First-principles data

HgMg4Se2Te3 (space group R3m, no. 160), uniaxial strain ∥ [11-20]: -0.8%
functional: PBEsol
average volume per atom: 30.6 Å³/atom

ZrN2O6F2 (space group P-3m1)
functional: r2SCAN+D3(BJ)
average volume per atom: 11.7 Å³/atom

Fe2Co2Pd4As3P (space group Fmm2)
functional: r2SCAN+rVV10
average volume per atom: 13.3 Å³/atom

MnPt3 (space group P4/mmm, no. 123), +0.8% (001) biaxial strain
functional: PBEsol
average volume per atom: 14.5 Å³/atom
measured: unstrained MnPt3 (Pm-3m): volume 14.80 Å³/atom (diffraction)

MnAl2TiO6 (space group R3, no. 146), +0.5% (0001) biaxial strain
functional: r2SCAN+rVV10
remark: not the ground state
average volume per atom: 9.5 Å³/atom

CuGe2Sb3 (space group Cc), at 1 GPa
functional: PBEsol
average volume per atom: 26.8 Å³/atom

CaSrV2O6 (space group I-42m, no. 121), at 4 gigapascals
functional: MACE-MPA-0 (machine-learned potential)
average volume per atom: 11.4 Å³/atom

NpCl3 (space group P63/m)
functional: SevenNet-l3i5 (machine-learned potential)
average volume per atom: 25.7 Å³/atom
measured: volume 25.36 Å³/atom (diffraction)

ZnAl2SnN4 (space group Pm, no. 6), +2% (001) biaxial strain
functional: PET-MAD-S 1.6 (machine-learned potential)
average volume per atom: 12.2 Å³/atom

BeCN2 (space group I-42d, no. 122)
functional: PBEsol
average volume per atom: 9.3 Å³/atom

Ge2Te5 (space group C2/m, no. 12)
functional: vdW-DF-C09
average volume per atom: 31.2 Å³/atom

Ca2PdAu3Cd2 (space group P3m1, no. 156)
functional: MACE-MPA-0 (machine-learned potential)
average volume per atom: 22.4 Å³/atom